First-principles data

Within HSE, In3N2Sb [P31m] (+1% uniaxial strain along [0001]) is found to have a calculated energy band gap of 0.00 eV.

TaAu3 [P-6m2] was studied in LDA, where its enthalpy of formation equals -0.05 eV per atom.

Within r²SCAN, tetragonal Hf5Bi4 intermetallic [I4/m] (biaxially strained by +0.8% in the (001) plane) is found to have a volume per atom of 26.4 Å³/atom.

monoclinic Mg2Cd2S3Se [C2] was studied in PET-OMat-S (machine-learned potential), where its volume per atom equals 25.5 Å³/atom.

Within r²SCAN, UAsS [I4/mmm] is found to have a calculated energy band gap of 0.00 eV. Experiment gives UAsS (P4/nmm) a band gap of 0 eV (a metal, no gap).

orthorhombic Mo2W2PdPt7 intermetallic [Pmm2] (biaxially strained by -0.75% in the (001) plane) was studied in r²SCAN, where its volume per atom equals 15.0 Å³/atom.

tetragonal CrNi4 intermetallic [I4/m] was studied in MACE-MPA-0 (machine-learned potential), where its isotropic shear modulus μ (Hill approximation) equals 99.92 GPa, its isotropic Young's modulus in the Voigt–Reuss–Hill (VRH) scheme equals 257.8 GPa, its elastic tensor component C11 equals 312.3 GPa, its elastic tensor component C12 equals 134.4 GPa, its elastic tensor component C13 equals 165.5 GPa and its elastic tensor component C33 equals 285.4 GPa.

trigonal Mg3Cd3S4Se2 [P3m1] (biaxially strained by +1.5% in the (0001) plane) was studied in GLLB-SC, where its calculated energy band gap equals 2.76 eV.